SrTiPd2Sb2 (100) surface (I-42d, No. 122) by DFT (r2SCAN) => γ_surf 0.7 J/m2
HgZnS2 (R3m) by DFT (r2SCAN) => BTE-calculated LTC along the a axis at 300 K using r2SCAN 2.00 W m-1 K-1, κ_lat,b (300 K, BTE, r2SCAN) 2.00 W m-1 K-1, lattice contribution to the c-axis thermal conductivity at 300 K from Boltzmann transport theory at the r2SCAN level 1.18 W m-1 K-1, Λ at κ_cum/κ_L = 0.5 (r2SCAN phonon BTE, 300 K) 9.0 nm, average lattice thermal conductivity κ_L at 300 K without isotope scattering (Boltzmann transport equation, r2SCAN) 1.75 W m-1 K-1, proportion of heat-carrying phonon scattering due to four-phonon interactions in an r2SCAN BTE calculation at 300 K 30.5 %
LiTi3Pd2O (Fd-3m) by DFT (r2SCAN) => computed energy band gap 0.0 eV
WSiO5 (Cc, No. 9) by r2SCAN+U => volume per atom 13 Å3/atom
NaCaTi2W2Co4GeAs5 (Pm, No. 6) by DFT (r2SCAN) => volume per atom 17 Å3/atom
Ca6CBi2 (100) surface (P4/mmm, No. 123) by DFT (r2SCAN) (remark: may be polar) => γ_surf 0.8 J/m2
Y2Ag7O2IBr7Cl (I4mm, No. 107) by DFT (r2SCAN) => volume per atom 23 Å3/atom
SiPF7 (Pmn21, No. 31) by r2SCAN+rVV10 => magnetization M 0.0 μ_B/atom
Sr6CaBi2F10 (Cmmm) by DFT (r2SCAN) => ρ 5.21 g/cm³, energy above the lowest-energy combination of other phases 8 meV/atom, cohesive energy of the solid 4.93 eV atom⁻¹, total density of states (TDOS) at E_F 0.07 per eV per atom
Ba6Ni5O15 (R32, No. 155) by r2SCAN+U => shear modulus G 51 GPa, Young's modulus E 133 GPa
W2Mo2P3Te2 (R3m) by r2SCAN+D4 => formation energy from the elements -0.4 eV atom⁻¹
PbSnSe4 (P4122, No. 91) by DFT (r2SCAN) => ρ 6.21 g/cm³, energy above the lowest-energy combination of other phases 176 meV/atom, cohesive energy of the solid 2.96 eV atom⁻¹
Cs2AgNbSe4 (Fddd) by r2SCAN+rVV10 => volume per atom 34 Å3/atom [observed: volume 34.89 Å³/atom (diffraction)]
BiInS3 (001) surface (Pnma, No. 62) by DFT (r2SCAN) => ionization energy 6.2 eV
Sc4FeRu4Rh (P4/m, No. 83) by DFT (r2SCAN) => formation energy from the elements -0.5 eV atom⁻¹
AgZn2InSe4 (I-4, No. 82) by DFT (r2SCAN) => magnetization M 0.0 μ_B/atom
rocksalt NdO by r2SCAN+rVV10 => ρ 8.46 g/cm³, total density of states (TDOS) at E_F 0.38 per eV per atom
BaCaLa2O2F6 (R3m, No. 160) by DFT (r2SCAN) => formation energy from the elements -4.2 eV atom⁻¹
BaSrPbSi3O9 (P-1, No. 2) by hybrid DFT (HSE06) => computed energy band gap 5.6 eV
ZrTa4N6 (P6322), (20-23) surface by DFT (r2SCAN) => γ_surf 2.5 J/m2
Co4Ni3Cu (I4/mmm, No. 139) by phonons alone in PBEsol, with the spins held in order, at 300 K => ρ_ph(300 K) 2.36 micro-ohm cm, phonon-limited electron MFP at 300 K 56.7 nm
ScAsSe2S (Pnma, No. 62) by r2SCAN+rVV10 => formation energy from the elements -1.1 eV atom⁻¹
LaC2 (121) surface (Immm, No. 71) by r2SCAN+rVV10 => γ_surf 1.1 J/m2
Ba4Zn4Sn19 (I-43m, No. 217), temperature: 600, bands: hse06, carriers: holes, doping: 19 by perturbation theory (r2SCAN) => electronic contribution to the dielectric constant as entered in AMSET 27.2
TlScTe2 (0001) surface (R-3m, No. 166) by DFT (r2SCAN) => γ_surf 0.2 J/m2
Ti5Ge3O16 (P-4m2) by r2SCAN+U => ρ 4.45 g/cm³
Nb5TcNi2B6 (Amm2, No. 38) by DFT (r2SCAN) => compression modulus 278 GPa
CuMg5O6 (C2/m, No. 12) by hybrid DFT (HSE06) => phonon mean free path at which the normalized cumulative κ_L reaches 0.5 (BTE with HSE06, T = 300 K) 51.9 nm, four-phonon scattering rate normalized to the total rate for heat-carrying phonons at 300 K (BTE at the HSE06 level) 7.2 %, κ_L enhancement of the isotopically pure crystal over natural abundance at 300 K in HSE06 2.2 %
LiTiO2 (Fddd, No. 70) by r2SCAN+U => magnetization M 0.0 μ_B/atom
ScZr2N3 (P-3m1) by DFT (r2SCAN) => computed energy band gap 0.0 eV
TiMo2C2 (R-3m, No. 166) by r2SCAN with the coupling to phonons => Sommerfeld constant γ from r2SCAN 12.79 mJ/(mol K²)
ReB2-type RuB2, spin-orbit: if heavy by linear response in r2SCAN => λ_ep 0.57 [observed: RuB2 (Pmmn): electron–phonon coupling constant 0.37 (polycrystal, by McMillan's formula, McMillan formula)]